First-principles data

Crystal; Space group; Theory; Remark; Formation enthalpy [eV/atom]; lab value
coesite (SiO2); -; r2SCAN+rVV10; doubtful: it includes the strain energy of another functional's geometry; -3.05; formation enthalpy -907.7 kJ/mol (298.15 K, lead borate solution calorimetry against quartz)
Au5Cu4Ga2; C2/m; r2SCAN+D4+SOC; doubtful: it includes the strain energy of another functional's geometry; -0.08; -